Computed values

When monoclinic Sr₅Ta₂O₁₀ (P2₁) is calculated with r2SCANh, of the electrons alone, at long wavelengths, the birefringence is 0.048 and the refractive index n is 1.857.

When tetragonal CuMg₂InS₄ (I-42m) is calculated with DD-RSH-CAM with spin-orbit coupling, the theoretical minimum direct energy gap less the fundamental gap with the dielectric-dependent range-separated hybrid DD-RSH-CAM is 0.00 eV.

We ran r2SCAN+rVV10 on Ca3BiN (P63/mmc) and found that its magnetic moment is 0.00 μ_B/atom.

When monoclinic Sc₂Nb (C2/m) is calculated with r2SCAN, from the Fermi surface, the mean free-carrier plasma frequency ωpl is 2.44 eV.

When Y2CH2 (P-3m1) is calculated with optB86b-vdW, the magnetic moment is 0.00 μ_B/atom.

When AgZn2AlS4 (I-42m) is calculated with Boltzmann equation in the hybrid HSE06, the wave-like tunneling fraction of κL at 300 K from the Boltzmann transport equation with HSE06 is 1.82 %, the κph anisotropy ratio (max/min, 300 K, HSE06-BTE) is 1.36, the HSE06 Boltzmann-transport lattice thermal conductivity κl along the poorest-conducting direction at 300 K is 4.12 W/mK, the HSE06 average phonon linewidth-to-frequency ratio at 300 K is 2.1 % and the average lattice thermal conductivity at 300 K from the Boltzmann transport equation (HSE06) is 5.11 W/mK.

We ran DFT (r2SCAN) on rhombohedral Y₉Al₅S₂₁ (R3) and found that its modulus of elasticity in shear is 38 GPa and its Young's modulus is 95 GPa.

When monoclinic InGa₃O₆ (Cm) is calculated with DD-r2SCANH with spin-orbit coupling, the theoretical band gap is 4.53 eV. In the lab, In0.5Ga1.5O3 (alloy, monoclinic beta-Ga2O3 type (dominant), C2/m) shows a band gap of 4.55 eV (film).

We ran DFT (r2SCAN) on orthorhombic ScNiCu (Pnma) and found that its modulus of elasticity in shear is 36 GPa and its Young's modulus is 98 GPa.

When monoclinic OsSbSe (P2₁/c) (temperature: 300) is calculated with Boltzmann equation in PBEsol, the mean κL at 300 K (BTE, PBEsol) is 22.38 W/mK, the lowest directional κL at 300 K from the PBEsol phonon Boltzmann transport equation is 20.68 W/mK, the ratio of κph in the most conductive direction to that in the least conductive (300 K, Boltzmann equation, PBEsol) is 1.21, the PBEsol-BTE average phonon linewidth normalized by frequency at 300 K is 0.25 % and the relative contribution of phonon coherences to the lattice thermal conductivity at 300 K (BTE, PBEsol) is 0.44 %.

We ran r2SCAN+rVV10 on LiSr3Tl (Cmcm) and found that its magnetic moment is 0.01 μ_B/atom.

We ran r2SCAN+rVV10 on the orthorhombic LaNiIn₄(130) surface (Cmcm) (spin-unpolarized) and found that its surface energy per unit area is 1.11 J/m^2.

When trigonal BaMnTeO₆ (P-31c) is calculated with DFT (r2SCAN), the magnetic moment is 0.00 μ_B/atom.

When the trigonal Sc₂Rh₃In(10-13) surface (P-3m1) is calculated with DFT (r2SCAN), the surface energy per unit area is 1.76 J/m^2.

When hexagonal CaCu₃Ga₂ (P6/mmm) is calculated with r2SCAN, from the optical spectrum, the ħω_p (Drude) is 5.73 eV.

When tetragonal Ba₂HfTiO₆ (P4mm) is calculated with hybrid DFT (HSE06), the theoretical band gap is 4.10 eV. When BaHf0.5Ti0.5O3 (alloy, amorphous) is measured, the optical gap is 4.6 eV (film, direct allowed transition fit, spectroscopic ellipsometry).